Simulation summary

Task: estimate the r²SCAN result for Cs2CdZrO4 (space group I-4) (remark: doubtful).
Answer: hole effective mass mh* harmonically averaged over directions 2.917 m₀

Q: What does PET-OMAD-S (machine-learned potential) give for tetragonal NbZrSe4 (space group No. 119) (-1% [001] uniaxial strain)?
A: The ΔE vs. the undeformed cell is 0.505 meV per atom and the uniaxial normal stress (compression negative) is -0.734 GPa.

Q: What does r²SCAN give for cubic perovskite CsYbCl3 (space group Pm-3m)?
A: The calculated minimum direct energy gap is 1.039 eV.

Task: estimate the r2SCAN+D3(BJ)-ATM result for rhombohedral ordered Mg0.5Zn0.5Al2O4 (space group No. 160).
Answer: formation energy from the elements -3.06 eV per atom

Q: What does mBJ give for Mg4ZnSe5 (space group R3m) (+1.5% uniaxial strain along [1-100])?
A: The calculated band gap Eg is 3.18 eV.

Q: What does TM give for L12 MnNi3 (space group Pm-3m) (+1% uniaxial strain along [001])?
A: The average volume per atom is 11.0 Å³/atom.
Experimentally, unstrained MnNi3 (Pm-3m) has a volume of 11.60 Å³/atom (diffraction).

Q: What does r²SCAN give for CuPt-ordered InAlP2 (space group R3m) (-1% biaxial strain in the (0001) plane)?
A: The lattice parameter along the a axis is 3.977 Å, the lattice parameter c is 19.84 Å, the mass per unit volume is 3.735 g cm⁻³, the mean nearest-neighbour distance is 2.402 Å, the distance from phosphorus to the closest atom in its first coordination shell is 2.352 Å and the maximum first-shell P–neighbour separation r_max is 2.554 Å.

Task: estimate the HSE result for AlB2-type BaGa2 (space group P6/mmm).
Answer: average volume per atom 29.2 Å³/atom

Task: estimate the DD-PBE0 result for hexagonal AlNaAsH (space group No. 186) (-1% [11-20] uniaxial strain).
Answer: calculated band gap Eg 2.94 eV

Q: What does GGA-PBEsol give for cubic Zn4MoZr (space group No. 216) ((111)-plane biaxial strain: +1%, cell clamped out of plane)?
A: The density of states within about 0.2 eV of the Fermi energy is 0.460 states/eV per atom, the ΔE vs. the undeformed cell is 3.231 meV per atom and the average in-plane stress (σxx + σyy)/2 (tensile > 0) is 3.398 GPa.

Task: estimate the r²SCAN result for tetragonal AuZr4 (space group No. 139).
Answer: mass per unit volume 8.531 g cm⁻³, mean nearest-neighbour distance 3.060 Å, lattice parameter along the a axis 3.228 Å, lattice parameter c 21.00 Å and average nearest-neighbor distance at the 12-coordinate Au site 3.064 Å

Q: What does BEEF-vdW give for orthorhombic ordered Sr0.5Ca0.5Cd (space group No. 38)?
A: The formation energy from the elements is -0.31 eV per atom.

Task: estimate the optB88-vdW result for ZnSn3O4 (space group Pmm2).
Answer: electron band mass 0.49 m₀

Q: What does PET-MAD-S 1.6 (machine-learned potential) give for L10 PdPt?
A: The E − E(CuPt-type) is 18.94 meV per atom.

Task: estimate the r2SCAN+D3(BJ) result for trigonal MoBr6 (space group No. 162) (pressurized to 3 GPa).
Answer: frequency of the lowest Γ-point optical mode (negative values denote imaginary frequencies) 65.18 1/cm

Task: estimate the r²SCAN result for NbVCN (space group P-6m2).
Answer: formation energy from the elements -0.71 eV per atom

Q: What does vdW-DF-cx give for 3R-MoSe2 (space group R3m) (+1.2% biaxial strain in the (0001) plane)?
A: The average volume per atom is 20.8 Å³/atom.

Q: What does r²SCAN give for tetragonal Pb3RhLa (space group No. 107)?
A: The frequency of the lowest Γ-point optical mode (negative values denote imaginary frequencies) is 51.57 1/cm.

Task: estimate the MACE-MPA-0 (machine-learned potential) result for orthorhombic Rh3Ru5 (space group No. 38) (remark: without LO-TO splitting).
Answer: maximum zone-center phonon frequency (no LO-TO splitting) 230 1/cm

Q: What does r2SCAN+SOC give for cubic Li3SbS4 (space group No. 215)?
A: The average volume per atom is 21.7 Å³/atom.

Task: estimate the GGA-PBEsol result for rhombohedral LiGeNO (space group No. 160).
Answer: shear modulus (VRH average) 60.96 GPa, Young's modulus (Voigt–Reuss–Hill average) 153.3 GPa, elastic stiffness c11 282.4 GPa, elastic stiffness c12 84.16 GPa and elastic stiffness c13 31.75 GPa

Task: estimate the r²SCAN result for orthorhombic ZrY2O5 (space group No. 36) (lattice parameters set to Bi2ZrO5 values).
Answer: mean nearest-neighbour distance 2.098 Å and average nearest-neighbor distance at the 6-coordinate Y site 2.331 Å

Task: estimate the MACE-MPA-0 (machine-learned potential) result for BiPO4 (space group Cmcm).
Answer: formation energy from the elements -2.14 eV per atom
In the lab, BiPO4 (monoclinic, P21/c) shows a formation enthalpy of -1173 kJ/mol, or -2.026 eV/atom.

Task: estimate the HSE result for hexagonal V2HfB6 (space group No. 191).
Answer: density of states within about 0.2 eV of the Fermi energy 0.267 states/eV per atom, shear modulus (VRH average) 247.9 GPa, Young's modulus (Voigt–Reuss–Hill average) 577.3 GPa, elastic stiffness c11 682.9 GPa, elastic stiffness c12 96.91 GPa and elastic stiffness c13 140.1 GPa

Q: What does HSE12 give for chalcopyrite CuBSe2 ((001)-plane biaxial strain: +1.5%, cell clamped out of plane)?
A: The calculated minimum direct energy gap is 2.731 eV.

Q: What does TASK give for Na2ZnSnSe2S2 (space group C2)?
A: The calculated band gap Eg is 2.33 eV.

Task: estimate the HSE result for tetragonal Zn4AuPt3 (space group No. 123).
Answer: calculated band gap Eg 0.00 eV

Q: What does BEEF-vdW give for Zn4S2SeTe (space group P3m1)?
A: The formation energy from the elements is -0.68 eV per atom.

Q: What does PET-OMAD-S (machine-learned potential) give for rhombohedral ordered CdS0.6Te0.4 (space group No. 160)?
A: The average volume per atom is 28.3 Å³/atom.

Q: What does PET-OMAD-S (machine-learned potential) give for In2AlGaAs2Sb2 (space group Pm) (+1.5% biaxial strain in the (001) plane)?
A: The ΔE vs. the undeformed cell is 3.847 meV per atom and the average in-plane stress (σxx + σyy)/2 (tensile > 0) is 1.434 GPa.

Task: estimate the r2SCAN+D3(BJ) result for trigonal SnTaZrS6 (space group No. 156) (pressurized to 1 GPa).
Answer: average volume per atom 21.0 Å³/atom

Task: estimate the HSE06+BSE result for wolframite-type NbScO4.
Answer: Eb (lowest direct exciton) 0.647 eV, E_opt (first bright exciton) 4.646 eV and index of refraction n at a wavelength of 589 nm accounting for electron-hole attraction 2.348